W6Si3CN2 (P2) was studied in HSE, where its N(E) within ~0.4 eV of EF equals 0.297 states/eV per atom and its E_mix (ref. W2SiN and W2SiC, both Pmm2) equals -10.71 meV/atom.
Within HSE, P substituting for S (site 2 of 3) in Mg6S5Se (C2/m) (1 in 20) is found to have a calculated maximum gap around the Fermi energy of 1.953 eV, a calculated E_LUMO − E_HOMO of 0.837 eV, a M_tot per cell of 1 μ_B and a largest local spin magnetic moment μ_spin of 0.467 μ_B.
Within r²SCAN, a (10-10)-oriented surface of hexagonal Ca2Pd6As3 (P-62m) (18.9 Å slab) is found to have a work function Φ of 3.74 eV.
A (001)-oriented surface of orthorhombic UPt (Cmcm) (7.9 Å slab) was studied in r²SCAN, where its N(E) within ~0.2 eV of EF equals 1.403 states/eV per atom, its spin polarisation near the Fermi level equals 28.04 % and its largest local spin magnetic moment μ_spin equals 2.486 μ_B.
Within GGA-PBEsol, a S atom occupying an O lattice site (2-fold site) in rhombohedral In6TeO12 (R-3) (doped with 8.33% sulfur) is found to have a median photon energy of the optical transitions of 6.748 eV.
A (110)-oriented surface of tetragonal Ni3InAl2 (P4/mmm) (6.2 Å slab) was studied in HSE, where its calculated band-gap energy equals 0.00 eV.
A Ni atom occupying a Pd lattice site (4-fold site) in orthorhombic Y2Pd3RhGe4 (C222) (substitution level 1/9) was studied in HISS, where its N(E) within ~0.4 eV of EF equals 0.347 states/eV per atom.
Within r²SCAN, trigonal SrCoO6At (P312) is found to have a cell volume per atom of 13.9 Å³/atom.
Pt substituting for Rh (site 4 of 5) in VFeRh14 (P4/mmm) (1 in 28) was studied in GGA-PBEsol, where its unit cell dimension a equals 5.338 Å, its c equals 7.519 Å, its ⟨dNN⟩ (dopant site, 12-fold coordination) equals 2.668 Å and its change in average atomic volume equals 0.398 %.
In the lab, CaB2SnO6 (R-3) shows a refractive index of 1.66 (at 589 nm, along c, mineral optical data) and a size of the birefringence of 0.118 (nordenskioldine). dolomite-type CaB2SnO6 was studied in r²SCAN+D3(BJ)-ATM, where its average electronic part of the relative permittivity equals 3.092, its long-wavelength index of refraction (isotropic average) equals 1.758 and its birefringence Δn (ne − no) equals -0.121.
Within rev-vdW-DF2, Bi substituting for Sn (site 2 of 2) in ZrNbSn2S8 (Pm) (1 in 8) (remark: doubtful: it includes the strain energy of another functional's geometry) is found to have a substitutional energy of 0.15 eV.
When bulk NiSi (Pnma) is measured, the band gap is 0 eV (metallic, no gap). A (001)-oriented surface of B20 nickel monosilicide (P213) (8.9 Å slab) was studied in optPBE-vdW, where its calculated band-gap energy equals 0.00 eV.